Calculated properties

Crystal; Space group; Case; Theory; Remark; Result; measured
Mg_B defect in a freestanding h-BN monolayer; -; -; dielectric-dependent range-separated hybrid r2SCAN; "the conduction band edge is a weakly bound state; such values missed their lab check"; "Ec − ε(+/0) 6.55 eV; Ec − ε(0/-) 4.57 eV"; -
the gas-phase ion-pair formation e⁻ + PHMe → PH⁻ + CH3⁺ + e⁻; -; -; B2GP-PLYP-D3(BJ)//ωB97X-D3(BJ); not checked against measurements; thermodynamic threshold energy at 0 K 11.65 eV; -
2H-Se2W; P63/mmc; substitutional Mg impurity at the W site, under the most favourable growth conditions for the dopant, Δμ_Mg = -2.88 eV and Δμ_W = -1.7 eV relative to the elemental phases; r2SCAN+rVV10 with HSE06 band edges; "an unsure finite-size correction; not checked against measurements"; E_form at the VBM (q = -4) 8.46 eV; -
B-Nb2O5; -; substitutional Gd impurity at the Nb site; DD-RSH-CAM; -; 300 K emission peak width (FWHM) for capture of a CBM electron by the -1 charge state 0.83 eV; -
the reaction MoCp2* → Mo(cyclo[CCHCHCHCH])(Cp)* + H* on Si-terminated tetragonal MoSi2(112); -; -; harmonic transition-state theory on rev-vdW-DF2; "this method missed its lab check on barriers; the barrier may be too low, as DFT didn't follow the whole path"; "log10 kf(200 °C) in s⁻¹ -0.2; log10 kf(300 °C) in s⁻¹ 2.0; log10 kf(400 °C) in s⁻¹ 3.6; log10 of the site-normalized backward rate constant in s⁻¹ at unit coverages, 300 °C -6.2"; -
cassiterite (O2Sn); -; substitutional Mg impurity at the Sn site, charge 0, spin 1, about C2v symmetry, nucleus: Sn with 6 O at 2.05 to 2.08 Å, 4.82 Å from the atom with the most spin, mean of 4 alike; r2SCAN on HSE06 geometries; -; integrated spin magnetization in the atom's Voronoi volume 0.000 electrons; -
Ni(CH4N2S)(H2O)5²⁺ (aq); -; "octahedral, triplet, ligand bound by 1 S; ligand, in any protonation state: thiourea"; B3LYP-D4/C-PCM with no outer waters; -; "O-H bond distance (most positive H) 0.972 Å; zero-point energy 491.0 kJ mol⁻¹; number of atoms directly bonded to the nickel atom 6"; -
Cl occupying the oxygen site in underdense a-InGaZnO4 (ρ = 5.53 g cm⁻³); -; O site, bond lengths before defect formation: 1.85 Å to Ga, 1.93 Å to Zn, 2.14 Å to In, εF at CBM, vs. ½Cl2 and ½O2; HSE06; "a learned potential made the glass; not checked against measurements; one site in one model; includes a lasting rearrangement of the glass"; E^f (q = +1) 1.11 eV; -
C; Fd-3m; Sr on C's site, charge -1, 1 unpaired electron; r2SCAN + T-matrix; "not checked against measurements; leaves out scattering by the defect's spin or reorientation; its structure depends on the supercell's size"; ν_res for phonon scattering 3.7 THz; -
Co; P63/mmc; (11-26) face, unreconstructed (0001) vicinal; PBEsol; not checked against measurements; vacuum work function 4.41 eV; Co (hcp, P63/mmc): work function = 4.92 eV (He I UPS)
dissociative electron attachment to gas-phase Ir(NH2) giving NH2⁻ and Ir; -; -; B2GP-PLYP-D3(BJ)//ωB97X-D3(BJ); not checked against measurements; thermodynamic threshold energy at 0 K 2.46 eV; -
Ge; P63/mmc; substitutional Hf on the Ge site at the I3 (T2) (0001) stacking fault, in the q = 0 charge state; HSE06 on r2SCAN geometries (VASP); not checked against measurements; "E_seg at the site nearest the fault plane, negative for binding 0.093 eV; minimum segregation energy among sites near the fault, negative if attractive 0.079 eV"; -
one nitrogen atom incorporated on the aluminum sublattice of Al3Sc at 4.9 Å below the Al/Sc-terminated (111) face; -; relaxed N position: off-site; rev-vdW-DF2; this method missed its lab check on pure metals; E_form(N_Al) with respect to NH3(g) − 3/2 H2(g) and solid Al 0.78 eV; -
gaseous Si(NEtMe)4; -; -; PBE0-D3(BJ); -; "R(Si-N), central atom-ligand 1.722 Å; q_IAO of the central Si 1.47 e; Q_Bader of the central Si 3.15 e"; -
OH-terminated m-HfO2(-111) (terminal OH: 2.3 nm⁻², bridging OH: 2.3 nm⁻²); -; "surface Hf atom (bonded to 6 O, and to N of the adsorbate; 1.5 Å below the adsorbate-free surface's top heavy atom) beside intact adsorbed SiMe2(NMe2)2, θ = 0.76 nm⁻²"; HSE06 ΔSCF on r2SCAN+rVV10 geometries; "its lab check passed, but had no case like this; its calibration, in a metal, may not carry over; less sure for a transition metal in a compound"; Hf 4f7/2 core ionization energy (relative to the vacuum level of the surface with no adsorbate, calibrated using one experimental peak) 21.58 eV; -
gas-phase dissociation InMe(iPr) → InMe + iPr; -; -; r2SCAN-D4//ωB97X-D3(BJ); not checked against measurements; energy required to break the bond at T = 0 K 0.67 eV; -